Calculated properties

Q: What does r2SCAN give for ZrO (space group P4/nmm) (remark: without LO-TO splitting)?
A: The highest phonon wavenumber at q = 0 (without LO–TO splitting) is 490 cm⁻¹.

Task: estimate the GW (G₀W₀@HSE06) result for Al2 B2 Ga2 P1 Sb5 (space group C2).
Answer: calculated bandgap 0.62 eV

Q: What does rev-vdW-DF2 give for Se6 Sn2 Zr1 (space group P-3m1)?
A: The E_form is -0.66 eV per atom.

Task: estimate the r2SCAN+D3(BJ) result for Bi1 Ge1 Se3 (space group R-3) (on the lattice of SiBiSe3) (remark: without LO-TO splitting).
Answer: highest phonon wavenumber at q = 0 (without LO–TO splitting) 321 cm⁻¹

Q: What does r2SCAN give for InGa5N5Sb (space group P3m1)?
A: The density of states within about 0.4 eV of the Fermi energy is 0.100 states/eV per atom.

Q: What does HSE06 give for Ta2Cu (space group Fmmm) (remark: without LO-TO splitting)?
A: The highest phonon wavenumber at q = 0 (without LO–TO splitting) is 198 cm⁻¹.

Task: estimate the r2SCAN+SOC result for Ge1 La1 Ru1 Si2 (space group Fmm2).
Answer: density of states within about 0.4 eV of the Fermi energy 0.364 states/eV per atom

As measured, TiFe2Sn (Fm-3m) has a volume of 13.96 Å³/atom (diffraction).
Task: estimate the LDA result for Heusler TiFe2Sn (space group Fm-3m).
Answer: atomic volume 12.9 Å3/atom

Task: estimate the r2SCAN result for Al1 As2 B1 (space group R3m) (at 20 GPa).
Answer: atomic volume 15.6 Å3/atom

Task: estimate the HSE06 result for As4 B1 Ga2 In1 (space group Cm).
Answer: E_form -0.18 eV per atom

Task: estimate the PBEsol result for Ag1 Al1 O4 Si1 (space group I-4).
Answer: conduction-band effective mass 0.44 m0

Task: estimate the HSE06 result for Al1 Cd1 Sb1 Se1 (space group R3m) (-2% biaxial strain in the (0001) plane).
Answer: lattice parameter a 4.265 Å, lattice parameter c 21.52 Å, crystallographic density Dx 5.000 g/cm³, mean nearest-neighbour (NN) spacing 2.540 Å, shortest Al–neighbor distance in the first coordination shell 2.428 Å and maximum distance from Al to its first-shell neighbors 2.624 Å